First-principles data

Formula	Space group	System	Functional	Softest optical mode frequency at q = 0 (negative if unstable) [cm-1]	Average high-frequency dielectric constant	Mean long-wavelength refractive index	observed
MgSiO3 post-perovskite	Cmcm	+1% uniaxial strain along [010]	r2SCAN+D4	204.0	3.180	1.783	unstrained MgSiO3 (Pbca): electronic permittivity 2.69 (along b, 60 K, polarised infrared reflectance); unstrained MgSiO3 (clinoenstatite, P21/c): refractive index 1.654 (at 589 nm)